First-principles data

tetragonal BiNa₆As [P4/mmm] was studied in DFT-PBE (remark: doubtful), where its G_Hill equals 9.95 GPa, its Young's modulus (Voigt–Reuss–Hill average) equals 25.83 GPa, its C11 equals 41.60 GPa, its C12 equals 2.99 GPa, its C13 equals 19.22 GPa and its C33 equals 25.16 GPa. Within rev-vdW-DF2, AsN [Cmc21] is found to have a G_Hill of 33.35 GPa, a Young's modulus (Voigt–Reuss–Hill average) of 78.17 GPa, a Poisson's ratio (Hill) of 0.172, a polycrystalline longitudinal elastic wave velocity vl of 4.116 km s⁻¹ and a polycrystalline shear wave velocity of 2.591 km s⁻¹. Within MACE-MPA-0 (machine-learned potential), AuCu3-type In₃Y is found to have a G_Hill of 31.88 GPa, a Young's modulus (Voigt–Reuss–Hill average) of 80.05 GPa, a C11 of 88.90 GPa, a C12 of 37.41 GPa, a C44 of 36.77 GPa and a Poisson's ratio (Hill) of 0.256. Within PET-OMAD-S (machine-learned potential), CuPt-ordered AlGaAs₂ is found to have a G_Hill of 30.56 GPa, a Young's modulus (Voigt–Reuss–Hill average) of 78.32 GPa, a C11 of 106.8 GPa, a C12 of 39.19 GPa, a C13 of 30.53 GPa and a C33 of 123.0 GPa. As measured, BP (F-43m) has a shear modulus of 157 GPa (polycrystal, derived from nanoindentation modulus and X-ray bulk modulus) and a Young's modulus of 324 GPa. Within GFN1-xTB (tight binding), wurtzite BP [P63mc] is found to have a G_Hill of 137.0 GPa, a Young's modulus (Voigt–Reuss–Hill average) of 321.0 GPa, a C11 of 360.9 GPa, a C12 of 76.59 GPa, a C13 of 43.21 GPa and a C33 of 417.7 GPa. rhombohedral KAsO₂ [R3̄m] was studied in MACE-MPA-0 (machine-learned potential), where its G_Hill equals 45.49 GPa, its Young's modulus (Voigt–Reuss–Hill average) equals 114.6 GPa, its C11 equals 166.9 GPa, its C12 equals 55.31 GPa, its C13 equals 41.21 GPa and its C33 equals 119.1 GPa. Within SevenNet-0 (machine-learned potential), rhombohedral Ga₅InSb₆ [R3] is found to have a G_Hill of 14.60 GPa, a Young's modulus (Voigt–Reuss–Hill average) of 38.93 GPa, a C11 of 58.98 GPa, a C12 of 30.74 GPa, a C13 of 27.17 GPa and a C33 of 62.94 GPa. Experiment gives InSb (F-43m) a shear modulus of 22.1 GPa (isotropic average of measured elastic constants), a Young's modulus of 61.9 GPa (zincblende, isotropic polycrystal average), a C11 of 67.2 GPa (zincblende, 298 K), a C12 of 36.5 GPa (300 K), a C44 of 30.2 GPa (ZnS type, single crystal, adiabatic) and a Poisson's ratio of 0.298 (isotropic average of measured elastic constants). Within DFT (r2SCAN), zinc blende InSb is found to have a G_Hill of 22.59 GPa, a Young's modulus (Voigt–Reuss–Hill average) of 57.84 GPa, a C11 of 64.09 GPa, a C12 of 33.82 GPa, a C44 of 29.54 GPa and a Poisson's ratio (Hill) of 0.280. Within MACE-MPA-0 (machine-learned potential), trigonal NbTi₅N₆ [P3̄m1] is found to have a G_Hill of 155.7 GPa, a Young's modulus (Voigt–Reuss–Hill average) of 388.7 GPa, a C11 of 456.8 GPa, a C12 of 142.3 GPa, a C13 of 178.8 GPa and a C33 of 402.3 GPa. In the lab, ZnS (F-43m) shows a shear modulus of 30.9 GPa (isotropic average of measured elastic constants). In the lab, ZnS (phase not stated) shows a Young's modulus of 75 GPa (single crystal). Within DFT-PBE, 6H-ZnS is found to have a G_Hill of 33.15 GPa, a Young's modulus (Voigt–Reuss–Hill average) of 85.80 GPa, a C11 of 116.8 GPa, a C12 of 51.92 GPa and a C13 of 38.76 GPa. Within MACE-MPA-0 (machine-learned potential), In2AlAs3 [Pm] is found to have a G_Hill of 24.13 GPa, a Young's modulus (Voigt–Reuss–Hill average) of 63.67 GPa, a Poisson's ratio (Hill) of 0.319, a Vickers hardness predicted by an empirical model of 3.643 GPa, a polycrystalline longitudinal elastic wave velocity vl of 4.323 km s⁻¹ and a polycrystalline shear wave velocity of 2.227 km s⁻¹. cubic In₄As₃P [P4̄3m] was studied in DFT-PBE, where its G_Hill equals 26.47 GPa, its Young's modulus (Voigt–Reuss–Hill average) equals 67.71 GPa, its C11 equals 74.35 GPa, its C12 equals 39.46 GPa and its C44 equals 35.01 GPa. WSi3O8 [Cmmm] was studied in PET-OMAD-S (machine-learned potential), where its G_Hill equals 159.5 GPa, its Young's modulus (Voigt–Reuss–Hill average) equals 401.2 GPa, its Poisson's ratio (Hill) equals 0.258, its polycrystalline longitudinal elastic wave velocity vl equals 8.837 km s⁻¹, its polycrystalline shear wave velocity equals 5.048 km s⁻¹ and its Debye characteristic temperature from elastic data equals 810.3 K. CuAu-I-type MnPt was studied in SevenNet-l3i5 (machine-learned potential) (remark: not the ground state), where its G_Hill equals 49.99 GPa, its Young's modulus (Voigt–Reuss–Hill average) equals 138.3 GPa, its C11 equals 223.3 GPa, its C12 equals 161.9 GPa, its C13 equals 198.5 GPa and its C33 equals 259.6 GPa. Experiment gives unstrained WN (phase not stated) a Young's modulus of 390 GPa (single crystal). Within CHGNet 0.3.0 (machine-learned potential), hexagonal WN [P6̄m2] (on the lattice of TaN) is found to have a G_Hill of 49.13 GPa, a Young's modulus (Voigt–Reuss–Hill average) of 136.7 GPa, a C11 of 261.3 GPa, a C12 of 169.8 GPa, a C13 of 175.0 GPa and a C33 of 333.9 GPa. Within MACE-MPA-0 (machine-learned potential), HfZn3 [I4/mmm] is found to have a G_Hill of 49.40 GPa, a Young's modulus (Voigt–Reuss–Hill average) of 127.7 GPa, a C11 of 164.9 GPa, a C12 of 86.79 GPa, a C13 of 81.51 GPa and a C33 of 114.7 GPa. orthorhombic Au₂K₂GeSe₄ [Fddd] was studied in DFT-PBE, where its G_Hill equals 6.69 GPa, its Young's modulus (Voigt–Reuss–Hill average) equals 17.47 GPa, its Poisson's ratio (Hill) equals 0.306, its polycrystalline longitudinal elastic wave velocity vl equals 2.118 km s⁻¹ and its polycrystalline shear wave velocity equals 1.120 km s⁻¹. In the lab, BaSnO3 (Pm-3m) shows a shear modulus of 99.9 GPa (cubic, ceramic), a Young's modulus of 244 GPa (cubic, ceramic, 298 K, about 95% dense) and a Poisson's ratio of 0.221 (polycrystal, 95% dense, ultrasonic pulse-echo). Within PET-OMAD-S (machine-learned potential), cubic BaSnO3 [Pm-3m] is found to have a G_Hill of 94.58 GPa, a Young's modulus (Voigt–Reuss–Hill average) of 233.3 GPa, a C11 of 275.5 GPa, a C12 of 80.80 GPa, a C44 of 92.79 GPa and a Poisson's ratio (Hill) of 0.233. Within PET-OMat-S (machine-learned potential), rhombohedral CuAg₂Co [R3m] is found to have a G_Hill of 36.21 GPa, a Young's modulus (Voigt–Reuss–Hill average) of 98.43 GPa, a C11 of 188.1 GPa, a C12 of 99.43 GPa, a C13 of 74.28 GPa and a C33 of 179.6 GPa. Within PET-OMAD-S (machine-learned potential), rhombohedral Al₅P₃As₂ [R3m] is found to have a G_Hill of 39.47 GPa, a Young's modulus (Voigt–Reuss–Hill average) of 101.1 GPa, a C11 of 138.1 GPa, a C12 of 51.59 GPa, a C13 of 41.82 GPa and a C33 of 146.1 GPa. monoclinic CoHgPt₂O₄ [P2/m] was studied in MACE-MPA-0 (machine-learned potential), where its G_Hill equals 42.76 GPa and its Young's modulus (Voigt–Reuss–Hill average) equals 115.1 GPa. Within GFN1-xTB (tight binding), monoclinic Ti₇MoN₈ [P2/m] is found to have a G_Hill of 69.62 GPa and a Young's modulus (Voigt–Reuss–Hill average) of 186.4 GPa. cubic Ti₂CaBaO₆ [Fm3̄m] (on the lattice of BaSrTi2O6) was studied in DFT-PBE, where its G_Hill equals 100.5 GPa, its Young's modulus (Voigt–Reuss–Hill average) equals 247.8 GPa, its C11 equals 276.7 GPa, its C12 equals 93.87 GPa and its C44 equals 107.0 GPa. Within CHGNet 0.3.0 (machine-learned potential), rhombohedral Zn₄CdSnO₆ [R3] is found to have a G_Hill of 22.79 GPa, a Young's modulus (Voigt–Reuss–Hill average) of 62.98 GPa, a C11 of 117.0 GPa, a C12 of 72.94 GPa, a C13 of 65.94 GPa and a C33 of 162.1 GPa. hexagonal Sn₂Al₂CeLa [P6̄m2] was studied in PET-OMat-S (machine-learned potential), where its G_Hill equals 32.72 GPa, its Young's modulus (Voigt–Reuss–Hill average) equals 82.24 GPa, its C11 equals 108.7 GPa, its C12 equals 48.19 GPa, its C13 equals 39.40 GPa and its C33 equals 61.20 GPa. Within SevenNet-0 (machine-learned potential), cubic perovskite RbZnF3 [Pm-3m] is found to have a G_Hill of 31.02 GPa, a Young's modulus (Voigt–Reuss–Hill average) of 80.54 GPa, a C11 of 104.2 GPa, a C12 of 47.57 GPa, a C44 of 32.97 GPa and a highest Γ-point phonon frequency of the simulation cell of 452.8 cm⁻¹. LaYTi2O6 [Fm-3m] was studied in MACE-MPA-0 (machine-learned potential), where its G_Hill equals 83.64 GPa, its Young's modulus (Voigt–Reuss–Hill average) equals 222.0 GPa, its C11 equals 366.1 GPa, its C12 equals 138.2 GPa and its C44 equals 67.88 GPa. In experiments on HfB2 (P6/mmm), the shear modulus is 228 GPa and the Young's modulus is 581 GPa (polycrystal, 97.2% dense, micro-indentation at 3 N). AlB2-type HfB₂ was studied in PET-MAD-S 1.6 (machine-learned potential), where its G_Hill equals 208.1 GPa, its Young's modulus (Voigt–Reuss–Hill average) equals 457.0 GPa, its C11 equals 457.8 GPa, its C12 equals 3.24 GPa, its C13 equals 92.79 GPa and its C33 equals 414.3 GPa. rhombohedral InBP₂ [R3m] was studied in MACE-MPA-0 (machine-learned potential), where its G_Hill equals 22.46 GPa, its Young's modulus (Voigt–Reuss–Hill average) equals 61.00 GPa, its C11 equals 84.29 GPa, its C12 equals 42.11 GPa, its C13 equals 76.18 GPa and its C33 equals 180.0 GPa. monoclinic Sn₂CoMn [P2/m] was studied in MACE-MPA-0 (machine-learned potential), where its G_Hill equals 58.47 GPa, its Young's modulus (Voigt–Reuss–Hill average) equals 143.8 GPa, its Poisson's ratio (Hill) equals 0.230, its polycrystalline longitudinal elastic wave velocity vl equals 4.544 km s⁻¹, its polycrystalline shear wave velocity equals 2.692 km s⁻¹ and its Debye characteristic temperature from elastic data equals 338.3 K. tetragonal Zn₄CdS₅ [I4̄m2] was studied in MACE-MPA-0 (machine-learned potential), where its G_Hill equals 27.17 GPa, its Young's modulus (Voigt–Reuss–Hill average) equals 71.72 GPa, its C11 equals 112.1 GPa, its C12 equals 28.92 GPa, its C13 equals 56.42 GPa and its C33 equals 90.08 GPa. In experiments on SnCdO3 (perovskite structure, Pnma), the longitudinal speed of sound is 6.33 km/s (polycrystal) and the transverse speed of sound is 3.38 km/s (polycrystal). Within MACE-MPA-0 (machine-learned potential), monoclinic SnCdO₃ [Cm] is found to have a G_Hill of 42.47 GPa, a Young's modulus (Voigt–Reuss–Hill average) of 115.1 GPa, a Poisson's ratio (Hill) of 0.355, a polycrystalline longitudinal elastic wave velocity vl of 5.178 km s⁻¹, a polycrystalline shear wave velocity of 2.455 km s⁻¹ and a Debye characteristic temperature from elastic data of 348.3 K.